Simulation summary

* Ga$_{4}$NAs$_{3}$ (space group Cm), at 2.5 GPa: GFN1-xTB (tight binding) volume 20.1 Å³ per atom
* KOH (space group R3m): r2SCAN volume 14.7 Å³ per atom [expt.: KOH (P21/c): volume 14.04 Å³/atom (diffraction)]
* WV$_{2}$S$_{2}$Se$_{4}$ (space group Cm): r2SCAN+D3(BJ) volume 19.0 Å³ per atom
* YScGa6 (space group P4/mmm): PET-MAD-S 1.6 (machine-learned potential) volume 18.1 Å³ per atom